Simulation summary

With MACE-MPA-0 (machine-learned potential), we obtain for BeMn2S2Se (#156) (remark: not the ground state) a modulus of rigidity (Hill average) of 13.34 GPa, a Young's modulus E in the Hill approximation of 35.78 GPa, a second-order elastic constant C11 of 44.31 GPa, a second-order elastic constant C12 of 19.48 GPa, a second-order elastic constant C13 of 34.70 GPa and a second-order elastic constant C33 of 122.0 GPa.
Calculations on IrAs3 (Im-3) with PET-OMat-S (machine-learned potential) yield a modulus of rigidity (Hill average) of 74.54 GPa, a Young's modulus E in the Hill approximation of 184.5 GPa, a second-order elastic constant C11 of 224.5 GPa, a second-order elastic constant C12 of 63.44 GPa, a second-order elastic constant C44 of 70.80 GPa and a Poisson's ratio ν_H in the Hill approximation of 0.237.
With rev-vdW-DF2, we obtain for rocksalt germanium(II) telluride a modulus of rigidity (Hill average) of 39.40 GPa, a Young's modulus E in the Hill approximation of 92.61 GPa, a second-order elastic constant C11 of 142.9 GPa, a second-order elastic constant C12 of -0.13 GPa and a second-order elastic constant C44 of 25.83 GPa. In experiments on GeTe (R3m), the shear modulus is 20 GPa (resonant ultrasound spectroscopy at room temperature). In experiments on GeTe (rhombohedral, R3m), the Young's modulus is 58.5 GPa (ceramic, 300 K, derived from ultrasonic sound velocities).
Calculations on alpha-AlF3 (R-3c) with r2SCAN yield a modulus of rigidity (Hill average) of 70.56 GPa, a Young's modulus E in the Hill approximation of 141.6 GPa, a second-order elastic constant C11 of 122.9 GPa, a second-order elastic constant C12 of -43.58 GPa and a second-order elastic constant C13 of 36.76 GPa.